First-principles data

Within HSEsol, Mg4CdS5 (R-3m) is found to have a net moment of 0.00 μB/atom. TiGa (I4<sub>1</sub>/amd) was studied in r2SCAN, where its density equals 6.18 g/cm³, its cohesive energy equals 4.25 eV/atom and its states at Fermi level equals 0.36 per eV per atom. LiPaO<sub>3</sub> (I4<sub>1</sub>/amd) was studied in PBE, where its density equals 6.30 g/cm³, its energy above competing phases equals 96 meV/atom and its cohesive energy equals 6.64 eV/atom. Within r2SCAN, PrNiTeO<sub>6</sub> (P-31c) (remark: 4f moments left out; the magnetic order is undecided) is found to have a largest atomic moment of 0.85 μB, a magnetisation of 0.00 T and a lead of parallel spins over the best other order of 0.0 meV per magnetic atom. Within PBE, Ta<sub>2</sub>B (ditantalum boride) (I4/mcm) is found to have a net moment of 0.00 μB/atom. Within LDA, CoSe (cobalt(II) selenide) (P6<sub>3</sub>/mmc) is found to have an energy of formation of -0.25 eV/atom. In the lab, it shows a formation enthalpy of -14.6 kcal/mol (298 K). CaCrF<sub>5</sub> (C2/c) was studied in r2SCAN+U, where its largest atomic moment equals 2.37 μB, its magnetisation equals 0.00 T and its lead of parallel spins over the best other order equals -2 meV per magnetic atom. Within r2SCAN, Fe<sub>3</sub>InN (Pm-3m) is found to have a net moment of 0.00 μB/atom. Within r2SCAN, Na<sub>2</sub>CaAl<sub>6</sub> (P-3m1) is found to have a density of 2.20 g/cm³, a cohesive energy of 2.96 eV/atom and a states at Fermi level of 0.547 per eV per atom. AgBS3 (Cc) was studied in r2SCANh, where its energy of formation equals -0.30 eV/atom. LiAuF<sub>4</sub> (lithium tetrafluoroaurate) (P-42c) was studied in r2SCAN, where its volume equals 18.7 Å³/atom. In the lab, LiAuF4 (C2/c) shows a volume of 12.22 Å³/atom (diffraction). Within r2SCAN+D4, ThNCl (thorium nitride chloride) (P4/nmm) is found to have an energy of formation of -2.51 eV/atom. CoRh2Zn (P4/mmm) was studied in r2SCAN, where its energy of formation equals -0.23 eV/atom. CuVO2 (P63/mmc) was studied in r2SCAN (remark: the magnetic order is undecided), where its net moment equals 0.00 μB/atom. monoclinic CuNa4O6Te (C2/m) was studied in r2SCAN, where its net moment equals 0.00 μB/atom. EuIrGa<sub>2</sub> (Cmcm) was studied in r2SCAN, where its density equals 10.02 g/cm³, its cohesive energy equals 4.43 eV/atom and its states at Fermi level equals 0.76 per eV per atom. Within r2SCAN+rVV10, Ba<sub>2</sub>Cu<sub>3</sub>O<sub>4</sub>Br<sub>2</sub> (C2/m) is found to have a density of 4.70 g/cm³, an energy above competing phases of 41 meV/atom and a cohesive energy of 4.49 eV/atom. Within PBE, CaCuAs (P6<sub>3</sub>/mmc) is found to have a net moment of 0.00 μB/atom. Within r2SCAN, YTi<sub>2</sub>Si<sub>2</sub>C (P4/mmm) is found to have a net moment of 0.00 μB/atom. CaPt<sub>3</sub>B (P-62m) was studied in the learned potential PET-MAD, at its own relaxed structure and not DFT's, where its volume, as a learned potential alone relaxes it equals 15.17 Å³ per atom, its formation energy, as a learned potential alone relaxes it equals -0.703 eV per atom and its energy above rivals, as a learned potential alone relaxes it equals 87 meV per atom. LiTlCa<sub>2</sub>O<sub>4</sub> (I4/mmm) was studied in r2SCAN, where its volume equals 13.0 Å³/atom. Within a learned potential, which relaxed it where DFT didn't, Ca<sub>13</sub>Pt<sub>4</sub> (Im-3) is found to have a volume, as a learned potential alone relaxes it of 36.22 Å³ per atom, a formation energy, as a learned potential alone relaxes it of -0.383 eV per atom and an energy above rivals, as a learned potential alone relaxes it of 119 meV per atom. Within r2SCAN+U, Na5Al3Cr2O10 (P-1) is found to have a volume of 9.7 Å³/atom. Ta<sub>4</sub>SiTe<sub>4</sub> (P4/mcc) was studied in r2SCAN+rVV10, where its net moment equals 0.00 μB/atom. Li<sub>3</sub>Co<sub>2</sub>O<sub>5</sub> (P-1) was studied in r2SCAN+U, where its density equals 4.57 g/cm³ and its energy above competing phases equals 7 meV/atom. SrEuAs (I4/mmm) was studied in r2SCAN, where its energy of formation equals -1.12 eV/atom. Within r2SCAN, Sr<sub>3</sub>MgSn<sub>2</sub> (P2<sub>1</sub>/m) is found to have a density of 4.26 g/cm³, an energy above competing phases of 22 meV/atom, a cohesive energy of 2.96 eV/atom and a states at Fermi level of 0.02 per eV per atom. Li<sub>3</sub>MgNi<sub>4</sub>O<sub>8</sub> (P-1) was studied in r2SCAN, where its density equals 4.97 g/cm³, its energy above competing phases equals 14 meV/atom and its cohesive energy equals 4.66 eV/atom. Within r2SCAN+rVV10, Ba4Fe2Te4Br5 (I4/m) is found to have a net moment of 0.00 μB/atom. Within r2SCAN, MnCu<sub>2</sub>Zn (Fm-3m) is found to have a largest atomic moment of 3.84 μB, a magnetisation of 0.90 T, a size of the spin polarisation at Fermi level of 30 % and a lead of parallel spins over the best other order of 71.9 meV per magnetic atom. PdPt4Ga3 (Cmmm) was studied in PBE, where its net moment equals 0.00 μB/atom. Within r2SCAN, Sr<sub>2</sub>AsF (Cmcm) is found to have a volume of 25.9 Å³/atom.